According to revPBE+D3, orthorhombic LuFeO3 in Pnma has a formation enthalpy of -2.4 eV per atom.

According to revPBE+D3, orthorhombic V2O5 in Pmmn has a formation enthalpy of -2.1 eV per atom. When it is measured, the formation enthalpy is -1559 kJ/mol (298 K).

According to rev-vdW-DF2, trigonal PtSe2 in P-3m1 has a formation enthalpy of -0.4 eV per atom.

According to DFT (r2SCAN), RbBa2P5O15 in Pc has a formation enthalpy of -2.7 eV per atom.

At the HSEsol level, orthorhombic CePt in Cmcm shows a formation enthalpy of -1.3 eV per atom. In the lab, CePt (Cmcm) shows a formation enthalpy of -207.6 kJ/mol (298 K, high temperature calorimetry).

According to PBE0, Ni3V2O8 in Cmce has a formation enthalpy of -2.1 eV per atom.

According to hybrid DFT (HSE06), Ba2V4Te3O18 in C2/c has a formation enthalpy of -2.1 eV per atom.

According to vdW-DF-cx, monoclinic RbAuCl4 in C2/c has a formation enthalpy of -1.1 eV per atom. In experiments on it, the formation enthalpy is -614 kJ/mol, or -1.06 eV/atom (isoperibol solution calorimetry).

According to r2SCAN0, Cd3As2 in I41/acd has a formation enthalpy of -0.2 eV per atom. When it is measured, the formation enthalpy is -10 kcal/mol, or -0.0867 eV/atom (298 K).

According to MACE-MPA-0 (a learned potential that was trained on PBE), at its own relaxed structure and not DFT's, inverse Heusler Fe2CoGa has a formation enthalpy of -0.2 eV per atom.

According to B3LYP, CaSiN2 in Pbca has a formation enthalpy of -1.3 eV per atom.

According to r2SCAN+D3, enargite-type Cu3PS4 has a formation enthalpy of -0.4 eV per atom.